First-principles data

With r2SCAN+rVV10, we obtain for Ni2HfTe2 (P-3m1, #164) a volume of 21.5 Å³/atom.
Calculations on HTeO2F (P212121, #19) with r2SCAN+D4 yield a volume of 12.8 Å³/atom.
Calculations on MgZnGa6 (Fm-3m) with r2SCAN yield a volume of 17.4 Å³/atom.
With r2SCAN+rVV10, we obtain for CsMgBr3 (P63/mmc) a volume of 31.8 Å³/atom.
Calculations on TlInTe (R-3m, #166) with r2SCAN+rVV10 yield a volume of 32.2 Å³/atom.
With r2SCAN, we obtain for Ta4FeP (P4/mcc, #124) a volume of 15.6 Å³/atom.
With PBEsol, we obtain for Hf3Re (Immm, #71) a volume of 19.4 Å³/atom.
With r2SCAN, we obtain for SrPbO2 (R-3m) a volume of 17.5 Å³/atom.
Calculations on Pb3TiO6 (Cm) with r2SCAN yield a volume of 15.0 Å³/atom.
With r2SCAN, we obtain for Li2Sr3Hf8N12 (R-3m, #166) a volume of 12.4 Å³/atom.
With PBEsol, we obtain for Li5Sc6Zn2Al5 (P4/mmm, #123) a volume of 18.3 Å³/atom.
Calculations on Li7Be4Si3B (P-43m, #215) with r2SCAN yield a volume of 11.4 Å³/atom.
With r2SCAN+rVV10, we obtain for tellurium(IV) oxide (TeO2) (P41212, #92) a volume of 16.9 Å³/atom. When it is measured, the volume is 14.70 Å³/atom (diffraction).
Calculations on Re2Ga (P63/mmc) with r2SCAN yield a volume of 14.6 Å³/atom.
With r2SCAN+rVV10, we obtain for Ta4WTe2 (I4/mmm, #139) a volume of 20.6 Å³/atom.
With r2SCAN+rVV10, we obtain for AgTmGe2Se4 (Cm) a volume of 23.2 Å³/atom.